Computed values

| formula | symmetry | system | theory | volume per atom [Å^3/atom] | measured |
|---|---|---|---|---|---|
| LiAgF2 | P4/mmm | - | DFT (PBE) | 13.8 | - |
| HfAsI | P3m1 | -2% biaxial strain in the (0001) plane | PBE+D3(BJ) | 26.4 | - |
| CuPt-ordered In₀.₅Ga₀.₅P | No. 160 | - | GFN1-xTB (tight binding) | 24.1 | - |
| ordered Hf₀.₅Ti₀.₅Se₂ | No. 119 | - | MACE-MPA-0 (machine-learned potential) | 25.4 | - |
| ordered Hf₀.₅Zr₀.₅S₁.₅Se₀.₅ | No. 156 | (0001) biaxial strain, ε = +3.6% | PBE+D3(BJ) | 23.6 | - |
| ordered Sn₁.₅Ge₀.₅C | No. 156 | - | DFT (PBE) | 20.4 | - |
| CuO₆Sn₅ | No. 99 | (001) biaxial strain, ε = +2.4% | rev-vdW-DF2 | 17.5 | - |
| Li4PCl | R-3m | +1% biaxial strain in the (0001) plane | MACE-MPA-0 (machine-learned potential) | 19.6 | - |
| NbO₅V | No. 8 | (001) biaxial strain, ε = -1.2% | DFT (PBEsol) | 12.8 | - |
| LaNbO₄ | No. 115 | - | r²SCAN+rVV10 | 12.6 | LaNbO4 (C2/c): volume = 13.95 Å³/atom (diffraction) |
| HfO₆SnSr₂ | No. 225 | at a pressure of 2 GPa | MACE-MPA-0 (machine-learned potential) | 13.8 | - |
| Au₂Pd₂SbSn | No. 25 | - | DFT (PBEsol) | 20.9 | - |
| Cd4S2SeTe | P3m1 | - | Stillinger-Weber (force field) | 27.6 | - |
| ordered Ta₀.₅Nb₀.₅N | No. 156 | - | PET-OMAD-S (machine-learned potential) | 12.8 | - |
| Sb2PCl | P3m1 | - | rev-vdW-DF2 | 26.0 | - |
| K₂O₄W | No. 12 | - | DFT (r2SCAN) | 18.3 | volume = 18.36 Å³/atom (diffraction) |